Computed values

- hexagonal KS (potassium sulfide) in P6̄m2: DFT (PBEsol) volume 30 Å³ per atom
- tetragonal intermetallic Y₃Au₂Ga in P4/mmm: MACE-MPA-0 (machine-learned potential) volume 23 Å³ per atom
- orthorhombic NiCd₃O₄ (nickel cadmium oxide) in Pmmm: DFT (PBEsol) volume 12 Å³ per atom
- trigonal BaSi₂, -0.75% (0001) biaxial strain: PET-OMAD-S (machine-learned potential) volume 24 Å³ per atom [expt.: unstrained BaSi2 (P-3m1): volume = 25.20 Å³/atom (diffraction)]
- B2 GaCo, +2% (111) biaxial strain: N12-SX volume 12 Å³ per atom [expt.: unstrained GaCo (Pm-3m): volume = 11.92 Å³/atom (diffraction)]
- monoclinic Mg₃Zn₃SnO₈ (magnesium zinc tin oxide) in C2/m: rigid-ion Morse (force field) volume 10 Å³ per atom
- monoclinic RbLiZn₃O₄ (rubidium lithium zinc oxide) in Cm: SevenNet-l3i5+D3(BJ) (machine-learned potential) volume 13 Å³ per atom
- monoclinic Ta₆C₅ (tantalum carbide) in C2/m: vdW-DF3-opt2 volume 12 Å³ per atom
- V6PtNi in Pm-3: PET-OMat-S (machine-learned potential) volume 13 Å³ per atom
- Sr2Ca2Zn2BiAs3 in Cm: DFT (PBEsol) volume 26 Å³ per atom
- orthorhombic Li₂SiSSe₂ in Imm2: hybrid DFT (HSE06) volume 21 Å³ per atom
- MgAl2Se4 in I-42m: r2SCAN+D3(BJ) volume 25 Å³ per atom
- rhombohedral AlSc₂Na₃Sb₃H₃ in R3: DFT (r2SCAN) volume 22 Å³ per atom
- tetragonal intermetallic BaSrSn in P4/nmm: PET-OMat-S (machine-learned potential) volume 43 Å³ per atom
- trigonal intermetallic Nb₄W₃Mo₂ in P3̄m1: MACE-MPA-0 (machine-learned potential) volume 17 Å³ per atom
- epsilon-InSe in P-6m2, -1% uniaxial strain along [0001]: rev-vdW-DF2 volume 30 Å³ per atom
- hexagonal Ta₄GaInC₂ (tantalum gallium indium carbide) in P6̄m2: SOGGA volume 15 Å³ per atom
- chalcopyrite AlCuS₂: r2SCAN+SOC volume 18 Å³ per atom [expt.: volume = 18.38 Å³/atom (diffraction)]
- orthorhombic PdNiB₂ (palladium nickel boride) in Pmn2₁: vdW-DF3-opt1 volume 9 Å³ per atom
- rhombohedral ThOHI in R3̄m: MACE-MPA-0+D3(BJ) (machine-learned potential) volume 21 Å³ per atom
- monoclinic SrBa₂P₂O₆ in C2/m: DFT (r2SCAN) volume 16 Å³ per atom
- monoclinic In₂Se (indium selenide) in C2/m: DFT (PBEsol) volume 26 Å³ per atom
- Cd2Hg2Se3S in C2: hybrid DFT (HSE06) volume 28 Å³ per atom
- tetragonal Zn₄CsP₂As in P4/mmm: DFT (PBEsol) volume 21 Å³ per atom